DFT results

* strontium zirconium trioxide (SrZrO₃) (#62), +1.2% [100] uniaxial strain: r2SCAN cell volume per atom 14.0 A^3/atom [experiment: unstrained SrZrO3 (Pnma): volume = 13.79 Å³/atom (diffraction)]
* Ti₂Ta₂Se₇Te (#6), -1% (001) biaxial strain: r2SCAN+D3(BJ) longest Ta–X distance (X = first-shell neighbor) 2.602 Å, perpendicular strain ε_⊥ along the (001) normal 0.550 %
* Hf₂Sn (#139), +3% (001) biaxial strain, out-of-plane dimension fixed: PBEsol (remark: doubtful: the average over energy may be far from the value at the Fermi level itself, and can even change the other way) density of states within about 0.2 eV of the Fermi energy 0.536 states/eV per atom
* CsHgCl₃ (#221), in the CsPbCl₃ lattice: MACE-MPA-0 (machine-learned potential) (remark: without LO-TO splitting) highest optical phonon frequency at Γ 103 cm^-1
* Mg3Cd2ZnS6 (P3m1): PBEsol E_f -1.04 eV atom⁻¹
* UFe₄Si₄ (#87): HISS (remark: not the ground state) density of states within about 0.2 eV of the Fermi energy 0.202 states/eV per atom, spin polarisation of the electronic states near the Fermi level -22.83 %, maximum site-projected spin moment 2.010 μ_B
* BaMgAu₂Zn (#5): PET-OMat-S (machine-learned potential) E_f -0.58 eV atom⁻¹
* MoPt₂Se₃Te₃ (#156): r2SCAN calculated E_gap 0.00 eV
* cyclooctasulfur oxide (S₈O) (#29), 6 GPa: HSE06+D3(BJ) calculated lowest direct band-gap energy E_dir 2.941 eV
* Sn₆Pb₅Si₅ (#156): r2SCAN density of states within about 0.4 eV of the Fermi energy 0.223 states/eV per atom
* Na2AuGaF6 (C2/m), +0.5% biaxial strain in the (100) plane: HSE06 cell volume per atom 15.0 A^3/atom
* Mn₂Ir₅Rh₅ (#47): PBEsol magnetic moment 0.31 μ_B/atom
* Ba₂Mg₂Sb₃ (#12), -0.5% [001] uniaxial strain: PBEsol E(ε) − E(0) 0.171 meV atom⁻¹, σ (uniaxial, tension positive) -0.312 GPa
* AgScSe₂ (#156): PBEsol elastic modulus C13 56.96 GPa, elastic modulus C33 107.1 GPa, elastic modulus C44 12.03 GPa, Voigt-Reuss-Hill Poisson ratio ν_VRH 0.381, speed of sound (longitudinal, polycrystalline) 4.032 km/s, transverse elastic wave velocity in the polycrystal 1.768 km/s
* FeIr8 (I4/mmm), +3% biaxial strain in the (001) plane: r2SCAN+rVV10 spin polarisation of the electronic states near the Fermi level 17.22 %, maximum site-projected spin moment 3.198 μ_B
* Ga2Si2S5O (Cm): r2SCAN+D3(BJ)-ATM average electron effective mass 0.54 m_e
* La₂NiCd₄Ge₂ (#139): MACE-MPA-0 (machine-learned potential) cell volume per atom 24.2 A^3/atom
* Sr₂LuBiO₆ (#12), +1.6% (010) biaxial strain, out-of-plane dimension fixed: r2SCAN E(ε) − E(0) 6.750 meV atom⁻¹, mean in-plane normal stress in the tension-positive convention 4.949 GPa
* phosphorus(III) fluoride (PF₃) (#40), 8 GPa: LDA average electron effective mass 1.96 m_e
* CoNi5Al2 (I4/mmm): PBEsol+DMFT largest long-lived d-shell local moment in the paramagnetic state 0.876 μ_B, largest instantaneous d-shell moment m_inst 1.555 μ_B, quasiparticle mass enhancement 1/Z 2.019
* Ag₄Cu₃Al (#139): PET-OMAD-S (machine-learned potential) Voigt–Reuss–Hill shear modulus 40.75 GPa, modulus of elasticity (Hill average) 110.2 GPa, elastic modulus C11 161.9 GPa, elastic modulus C12 101.5 GPa, elastic modulus C13 112.2 GPa, elastic modulus C33 142.8 GPa
* wurtzite cadmium(II) selenide (#186), [0001], [112̄0] shear strain component = +6.75%: EV93 hole effective mass (harmonic mean over directions) 0.338 m_e [experiment: unstrained CdSe (P63mc): hole mass = 0.6 m_e]
* ordered Si₀.₇₅Ge₀.₂₅O₂ (#71): r2SCAN D_calc 4.822 g/cc, average nearest-neighbor distance 1.775 Å, unit-cell parameter a 5.452 Å, unit-cell parameter b 5.975 Å, unit cell dimension c 6.024 Å, average nearest-neighbor distance at the 6-coordinate Si site 1.789 Å
* CoPt₇ (#225), FM spin arrangement: r2SCAN cell volume per atom 14.9 A^3/atom